Calculated properties

r²SCAN+rVV10 run on orthorhombic CaSnO2 in Pmmn, No. 59 finished: calculated smallest direct gap = 0.864 eV
r²SCAN run on Cs2SnPbSe6 in P1, +2% biaxial strain in the (001) plane finished: calculated smallest direct gap = 0.787 eV
PBE0 run on triclinic C3H5NS2 in P-1, No. 2, pressurized to 4.5 GPa finished: calculated smallest direct gap = 4.213 eV
DD-r²SCANH run on β-cristobalite silicon dioxide in I-42d, No. 122, under biaxial strain of +2.4% in the (100) plane finished: calculated smallest direct gap = 10.36 eV [expt.: unstrained SiO2 (P42/mnm): optical gap = 8.75 eV (single crystal, 290 K, optical absorption threshold)]